Formula	Space group	System	Method	Remark	Mean atomic volume [Å³/atom]	experiment
In5Ga3Te4Se4	P3m1	-0.5% biaxial strain in the (0001) plane	HSE06+D3	-	30.9	-
C₉H₆AuClN₃PS₃	#2	at 6 GPa	r2SCAN+D3(BJ)	doubtful: the cell isn't fully relaxed	11.0	C9H6AuClN3PS3 (P-1) at ambient pressure: volume = 14.09 Å³/atom (100 K, diffraction)
C14H20CuF12N2O2	P2/c	at 1.5 GPa	r2SCAN+D3(BJ)-ATM	-	8.6	C14H20CuF12N2O2 (P2/c) at ambient pressure: volume = 10.31 Å³/atom (295 K, diffraction)
C₁₆H₄Cl₄N₄	#2	+0.5% biaxial strain in the (010) plane	r2SCAN+D3(BJ)	-	12.6	unstrained C16H4Cl4N4 (P-1): volume = 12.89 Å³/atom (296 K, diffraction)